Simulation summary

| formula | symmetry | theory | volume [Å3/atom] | experiment |
|---|---|---|---|---|
| TiTa2W | No. 123 | LDA | 16.3 | - |
| LiGaO2 | I-42d | r²SCAN | 10.8 | LiGaO2 (Pna21): volume = 10.75 Å³/atom (diffraction) |
| InZnF3 | No. 221 | PBEsol | 13.8 | - |
| La3Hf2ScGa6 | No. 65 | HISS | 22.3 | - |
| zincblende MgTe | - | PET-OMAD-S (machine-learned potential) | 33.4 | MgTe (P63mc): volume = 33.00 Å³/atom (diffraction) |
| Zr3PdAu5Al3 | Imm2 | N12 | 17.6 | - |
| Li2AgIn | No. 216 | r²SCAN | 17.5 | volume = 17.74 Å³/atom (diffraction) |
| Ga2Al2N3Sb | No. 38 | r²SCAN | 15.9 | - |